First-principles data

[r2SCAN] Cu3V2Sb4 (P63/mmc, hexagonal), uniaxially strained by -1.5% along [1-100]: computed band gap = 0.00 eV
[HSE06@PBE] Li8HfO6 (R-3, rhombohedral), at 6 GPa: computed minimum direct band gap = 7.736 eV
[Stillinger-Weber (force field)] CdZnSSe (P3m1, trigonal), (0001) plane strained biaxially by -3%: atomic volume = 22.5 A^3/atom
[PBE] Mg2SnSiO6 (R3, rhombohedral): C33 = 252.6 GPa, C44 = 73.04 GPa, Poisson's ratio (Hill) = 0.259, aggregate compressional wave velocity VP = 7.680 km s⁻¹, shear sound speed (polycrystalline) = 4.383 km s⁻¹, elastic-constant Debye temperature TD = 666.7 K
[PBEsol] MgZn3O4 (I-42m, tetragonal), (001) plane strained biaxially by -1.2%: lattice parameter a = 4.499 Å, lattice parameter c = 9.269 Å, density = 5.035 g cm⁻³, mean nearest-neighbour distance = 1.965 Å, shortest Mg–X distance (X in the first shell) = 1.961 Å, largest Mg–ligand distance in the first coordination shell = 1.961 Å
[SevenNet-l3i5 (machine-learned potential)] beta-Sn: atomic volume = 28.4 A^3/atom; vs experiment: volume 27.06 Å³/atom (298 K, diffraction)
[GFN1-xTB (tight binding)] Si3C2Ge (P3m1): N(E) within ~0.4 eV of EF = 0.281 states/eV per atom
[PW91] YSc2InN4 (I4/mmm): computed band gap = 0.62 eV
[LDA] Ca2MgH4Bi2O10 (P-1): computed band gap = 1.32 eV
[r2SCAN] TaV2W3 (Cmmm, orthorhombic) (remark: doubtful: it includes the strain energy of another functional's geometry): E_f = -0.03 eV per atom
[MACE-MPA-0 (machine-learned potential)] BaNbAsO6 (P312): VRH shear modulus G = 38.27 GPa, E_VRH = 100.5 GPa, C11 = 190.1 GPa, C12 = 94.96 GPa, C13 = 42.48 GPa, C33 = 112.8 GPa
[PW91] BaSrTi2S6 (P-6m2, hexagonal) (remark: doubtful: it includes the strain energy of another functional's geometry): E_f = -1.65 eV per atom
[GFN1-xTB (tight binding)] SiC (P3m1, trigonal), (10-10) plane strained biaxially by +2.4%: atomic volume = 11.7 A^3/atom; vs experiment: unstrained SiC (27-layer polytype, R3m): volume 10.34 Å³/atom (diffraction)
[SevenNet-l3i5 (machine-learned potential)] AlTaO4 (P-4m2, tetragonal): E_f = -2.68 eV per atom
[r2SCAN] CaGaGeH (P3m1, trigonal), biaxially strained by +2% in the (0001) plane, cell otherwise fixed: computed band gap = 0.63 eV
[MACE-MPA-0 (machine-learned potential)] Cs3BrI2 (P4/mmm, tetragonal), (001) plane strained biaxially by +1%: wavenumber of the lowest-lying optical phonon at the Brillouin zone centre (negative if imaginary) = 18.13 cm-1